ZrI4O12 (P4/n, #85)
functional: r2SCAN+rVV10
mean atomic volume: 15.2 A^3/atom
measured: volume 15.47 Å³/atom (diffraction)

Mo2Mn3Si (R-3m)
functional: r2SCAN
mean atomic volume: 13.2 A^3/atom

Pd2Ni2TiZr2As4 (Pm, #6)
functional: r2SCAN
mean atomic volume: 16.6 A^3/atom

GaIr2Co2Mn2Si (P-4m2, #115)
functional: r2SCAN
mean atomic volume: 12.6 A^3/atom

SnCa2S3 (P-3m1, #164)
functional: r2SCAN
mean atomic volume: 23.9 A^3/atom

Ta2FeRh (P4/mmm)
functional: r2SCAN
mean atomic volume: 15.1 A^3/atom

Np3LiRb2S8 (P1, #1)
functional: r2SCAN+rVV10
mean atomic volume: 30.2 A^3/atom

NiScY2 (Imm2, #44)
functional: r2SCAN
mean atomic volume: 24.1 A^3/atom

SnAlMn4C2 (P-6m2, #187)
functional: r2SCAN
mean atomic volume: 12.4 A^3/atom

Ta2CoS6 (C2/m, #12)
functional: r2SCAN+rVV10
mean atomic volume: 19.1 A^3/atom

GaNaRb2Cl6 (P-3m1, #164)
functional: r2SCAN+rVV10
mean atomic volume: 27.1 A^3/atom

TiAg2Tl2S4 (P4_2/mcm, #132)
functional: r2SCAN+rVV10
mean atomic volume: 24.7 A^3/atom

CaBaN (P3m1, #156)
functional: r2SCAN+rVV10
mean atomic volume: 28.6 A^3/atom

MnFr2I6 (Fm-3m, #225)
functional: r2SCAN+U+rVV10
mean atomic volume: 41.2 A^3/atom

ErPm3Tl4S8 (R-3m, #166)
functional: r2SCAN+rVV10
mean atomic volume: 26.7 A^3/atom

PdAm(IO3)4 (P1)
functional: r2SCAN
mean atomic volume: 16.2 A^3/atom